Calculated properties

ZnMg$_5$O$_6$ (R32, #155) by PBEsol (remark: without LO-TO splitting) -> maximum zone-center phonon frequency (no LO-TO splitting) 548 cm-1
SnPb2O4 (P1), +3% biaxial strain in the (001) plane by r²SCAN+rVV10 (remark: without LO-TO splitting) -> maximum zone-center phonon frequency (no LO-TO splitting) 648 cm-1
PdZr$_2$Si$_2$ (Immm, #71) by PBEsol (remark: without LO-TO splitting) -> maximum zone-center phonon frequency (no LO-TO splitting) 444 cm-1
SnGa$_4$Sb$_2$Te (I$\bar{4}$2m, #121), external pressure of 4 GPa by r2SCAN (remark: without LO-TO splitting) -> maximum zone-center phonon frequency (no LO-TO splitting) 256 cm-1
AlCu$_2$Ni (F$\bar{4}$3m, #216) by PBEsol (remark: without LO-TO splitting) -> maximum zone-center phonon frequency (no LO-TO splitting) 315 cm-1
MgP$_2$O$_6$ (P$\bar{3}$1m, #162), constrained to the MgAs$_2$O$_6$ lattice by PBEsol (remark: without LO-TO splitting) -> maximum zone-center phonon frequency (no LO-TO splitting) 785 cm-1
In$_2$Ag$_2$Se$_3$S (Pm, #6), under uniaxial strain of +1% in the [010] direction by PBEsol (remark: without LO-TO splitting) -> maximum zone-center phonon frequency (no LO-TO splitting) 331 cm-1
AlTe (P$\bar{3}$m1, #164) by r²SCAN+D3(BJ) (remark: without LO-TO splitting) -> maximum zone-center phonon frequency (no LO-TO splitting) 444 cm-1
Y$_2$O$_3$ (P6$_3$/mmc, #194) by MACE-MPA-0 (machine-learned potential) (remark: without LO-TO splitting) -> maximum zone-center phonon frequency (no LO-TO splitting) 559 cm-1 [lab value: Y2O3 (Ia-3): highest zone-centre phonon = 592 cm⁻¹ (powder, Raman)]
NbCrSr$_2$O$_6$ (C2/m, #12), external pressure of 6 GPa by MACE-MPA-0 (machine-learned potential) (remark: not the ground state; without LO-TO splitting) -> maximum zone-center phonon frequency (no LO-TO splitting) 829 cm-1
CdPb$_6$STe$_6$ (R3m, #160), (0001) in-plane biaxial strain of -0.75% by HSE06 (remark: without LO-TO splitting) -> maximum zone-center phonon frequency (no LO-TO splitting) 193 cm-1
Ga$_2$SrS$_2$Se$_2$ (Cccm, #66) by PBEsol (remark: without LO-TO splitting) -> maximum zone-center phonon frequency (no LO-TO splitting) 368 cm-1
Zr$_2$N (I4$_1$/amd, #141), +4.5% biaxial (001) strain at constant perpendicular cell length by HSE06 (remark: without LO-TO splitting) -> maximum zone-center phonon frequency (no LO-TO splitting) 519 cm-1
AuTi$_3$ (P4/mmm, #123), +2% biaxial (001) strain at constant perpendicular cell length by EAM (force field) (remark: doubtful: it relaxed to a cell whose proportions differ from the given one's by over 8%; without LO-TO splitting) -> maximum zone-center phonon frequency (no LO-TO splitting) 237 cm-1
AlGa$_4$P$_2$As$_3$ (R3m, #160), (0001) in-plane biaxial strain of -3% by PBEsol (remark: without LO-TO splitting) -> maximum zone-center phonon frequency (no LO-TO splitting) 443 cm-1
InFeF$_6$ (R$\bar{3}$, #148) by PBEsol (remark: not the ground state; without LO-TO splitting) -> maximum zone-center phonon frequency (no LO-TO splitting) 594 cm-1
Mn$_3$Al$_2$Hf (P4/mmm, #123) by PBEsol (remark: doubtful: it relaxed to a cell whose proportions differ from the given one's by over 8%; without LO-TO splitting) -> maximum zone-center phonon frequency (no LO-TO splitting) 315 cm-1
ZnTiSc$_2$ (P4/mmm, #123) by PBEsol (remark: without LO-TO splitting) -> maximum zone-center phonon frequency (no LO-TO splitting) 229 cm-1
Al$_3$In$_3$Sb$_2$As$_4$ (P3m1, #156), external pressure of 2 GPa by HSE06 (remark: without LO-TO splitting) -> maximum zone-center phonon frequency (no LO-TO splitting) 384 cm-1
CaSr$_3$Se$_8$ (P2, #3), under uniaxial strain of +2.4% in the [001] direction by PET-MAD-S 1.6+D3(BJ) (machine-learned potential) (remark: without LO-TO splitting) -> maximum zone-center phonon frequency (no LO-TO splitting) 255 cm-1
TiZnCu$_2$S$_2$Se$_2$ (Fmm2, #42) by HSE06 (remark: without LO-TO splitting) -> maximum zone-center phonon frequency (no LO-TO splitting) 401 cm-1
CuSnS3 (R-3), -1.5% uniaxial strain along [0001] by rVV10 (remark: without LO-TO splitting) -> maximum zone-center phonon frequency (no LO-TO splitting) 321 cm-1
AgCuBeGeS$_4$ (I$\bar{4}$, #82) by CAM-B3LYP+SOC (remark: without LO-TO splitting) -> maximum zone-center phonon frequency (no LO-TO splitting) 541 cm-1
Zn$_2$Ca$_7$SrBa$_2$ (I4mm, #107), constrained to the Ba$_2$SrCa$_7$Mg$_2$ lattice by PBEsol (remark: without LO-TO splitting) -> maximum zone-center phonon frequency (no LO-TO splitting) 175 cm-1
MgAg2SiTe4 (I-42m) by r2SCAN (remark: without LO-TO splitting) -> maximum zone-center phonon frequency (no LO-TO splitting) 350 cm-1
Zn$_4$HgSTe$_4$ (R3m, #160), +1% strain along the [1$\bar{1}$00] axis, no transverse cell relaxation by PBEsol (remark: without LO-TO splitting) -> maximum zone-center phonon frequency (no LO-TO splitting) 299 cm-1
AlInHg$_2$I$_4$ (P1, #1) by PBEsol (remark: without LO-TO splitting) -> maximum zone-center phonon frequency (no LO-TO splitting) 335 cm-1
Cd4Al (Immm) by PBEsol (remark: without LO-TO splitting) -> maximum zone-center phonon frequency (no LO-TO splitting) 186 cm-1
Na2HfAs2 (P-3m1) by PET-OMat-S (machine-learned potential) (remark: without LO-TO splitting) -> maximum zone-center phonon frequency (no LO-TO splitting) 208 cm-1
TiS (P-6m2), +0.75% shear strain between [1-100] and [0001] by HSE06 (remark: without LO-TO splitting) -> maximum zone-center phonon frequency (no LO-TO splitting) 397 cm-1
Sc$_4$AsTe$_3$ (Cmmm, #65) by r2SCAN (remark: without LO-TO splitting) -> maximum zone-center phonon frequency (no LO-TO splitting) 248 cm-1
Sb$_4$S$_3$SeTe$_2$ (R3m, #160) by rVV10 (remark: without LO-TO splitting) -> maximum zone-center phonon frequency (no LO-TO splitting) 234 cm-1